First-principles data

[r2SCAN+rVV10] rubidium copper phosphide (Rb3Cu3P2) (#166): calculated band gap = 1.56 eV
[HSE] lithium magnesium technetium nitride (LiMg2TcN4) (#36): calculated band gap = 3.31 eV
[optB86b-vdW] TaNbSe2Cl2 (#156): calculated band gap = 0.65 eV
[r²SCAN] lithium aluminum silicide (Li2AlSi3) (#115): calculated band gap = 0.00 eV
[r2SCAN+rVV10] La2Ge2I (#194): calculated band gap = 0.00 eV
[r2SCAN+rVV10] Ti2NbB4Cl2 (#164): calculated band gap = 0.00 eV
[r2SCAN+rVV10] Sr2Zn2SbAs3 (Imm2): calculated band gap = 0.00 eV
[DD-RSH-CAM with spin-orbit coupling] BaCN2 (#166): calculated band gap = 5.51 eV
[HSE] gallium niobium oxide (GaNbO4) (#12): calculated band gap = 5.13 eV
[HSE] magnesium osmium hydride (Mg2OsH6) (#225): calculated band gap = 4.66 eV
[GGA-PBEsol] magnesium indium telluride (MgIn2Te) (#139): calculated band gap = 0.00 eV
[HSE] ZnIn2Se3S (#38): calculated band gap = 1.63 eV
[r2SCAN+rVV10] barium indium uranium oxide (Ba3In2UO9) (#164): calculated band gap = 1.68 eV
[DD-r2SCANH with spin-orbit coupling] CuBS2 (#122): calculated band gap = 2.82 eV [experiment: band gap 3.61 eV (powder, UV-Vis diffuse reflectance)]
[r²SCAN] BaLaNi3As3O (#129): calculated band gap = 0.00 eV
[r²SCAN] IrSiS (#14): calculated band gap = 1.29 eV